Computed values

Crystal  Symmetry  Case  measured  Theory  Remark  Cell volume per atom [Å^3/atom]
Na2CuSnCl6  R3  at 1 GPa  -  MACE-MPA-0 (machine-learned potential)  -  24
W2Mo2SSe7  P3m1  +0.5% biaxial strain in the (0001) plane  -  r2SCAN+rVV10  -  21
Mo4IrRhCu2  P4/mmm, No. 123  -1.5% (001) biaxial strain  -  GAM  -  14
CSe2  P42/mnm, No. 136  -  -  rVV10  -  29
Sr3Sc3Ge2NbO14  P321, No. 150  -  -  DFT-HSE06  -  14
SrMgPt4Sn2  R-3m, No. 166  +1% strain applied along the [0001] axis  -  DFT-PBEsol  -  20
LaAg2InO2Se2  P4mm, No. 99  -  -  DFT-PBEsol  -  18
SrBi2O6  P-31m, No. 162  under 2.5 GPa pressure  SrBi2O6 (P-31m) at ambient pressure: volume 15.77 Å³/atom (diffraction)  PET-OMAD-S (machine-learned potential)  -  15
Ba3MgTa2O9  P-3m1, No. 164  under 9 GPa pressure  Ba3MgTa2O9 (P-3m1) at ambient pressure: volume 13.65 Å³/atom (diffraction)  DFT-PBEsol  -  13
GeClBr  C2/m  at 2 GPa  -  rev-vdW-DF2  -  26
CrVO4-type InVO4  -  +1% (001) biaxial strain  unstrained InVO4 (Cmcm): volume 13.53 Å³/atom (diffraction)  DFT-r2SCAN  -  14
C4H5BrN2O  P-1  at 3 GPa  C4H5BrN2O (P-1) at ambient pressure: volume 11.53 Å³/atom (293 K, diffraction)  r2SCAN+D4  -  9
CsAlS2  Immm, No. 71  under 8 GPa pressure  -  TPSS  -  24
SiCl3  R-3, No. 148  -1.6% (0001) biaxial strain  -  PET-MAD-S 1.6+D3(BJ) (machine-learned potential)  -  28
Zn3Hg5Se4Te4  Cm, No. 8  -  -  DFT-PBEsol  -  29
CuF2  Cmce, No. 64  -  CuF2 (P21/c): volume 11.45 Å³/atom (diffraction)  DFT (LDA)  not the ground state; doubtful  11
NaAu3VTe4  P-43m, No. 215  -  -  rMS-RPBEl  -  30
Y2SnTe4  P1, No. 1  P1-ordered  -  DFT-PBEsol  -  34
MgNbNi2  Fm-3m, No. 225  -  -  HISS  -  14
BaZnSb2  P4/nmm, No. 129  +1.6% (001) biaxial strain  -  r2SCAN+SOC  -  31
O'3-NaNiO2  -  -0.75% (001) biaxial strain  unstrained NaNiO2 (C2/m): volume 9.98 Å³/atom (diffraction)  MACE-MPA-0 (machine-learned potential)  -  10
C2HgN2Se2  P21/c, No. 14  -  -  PET-OMAD-S+D3(BJ) (machine-learned potential)  -  19
NiPdIn2  Pmm2, No. 25  -1% (001) biaxial strain  -  GAM  -  17
Ca4PtAg  C2/c, No. 15  +1.6% (001) biaxial strain  -  DFT-r2SCAN  -  31
TaRhCo4  F-43m, No. 216  -  -  DFT-r2SCAN  doubtful  12
CuPd4Se  C2/m  -  -  DFT-r2SCAN  -  15
MnPt3O6  Cmmm, No. 65  -  -  SOGGA  not the ground state  11
CaLaIrZn  Amm2, No. 38  -1.5% strain applied along the [001] axis  -  DFT-r2SCAN  -  24
Zn2In2S5  R3m  -1.5% biaxial strain in the (11-20) plane  unstrained Zn2In2S5 (R3m): volume 22.00 Å³/atom (diffraction)  rev-vdW-DF2  -  22
AgCdInSe3  P1, No. 1  ordered, space group Cm, 71% unlike pairs  -  DFT-HSE06  -  29
C14H12N2S4  P-1, No. 2  under 2 GPa pressure  -  r2SCAN+D3(BJ)  -  10
KScTe2  R-3m, No. 166  -  -  PET-OMat-S (machine-learned potential)  -  33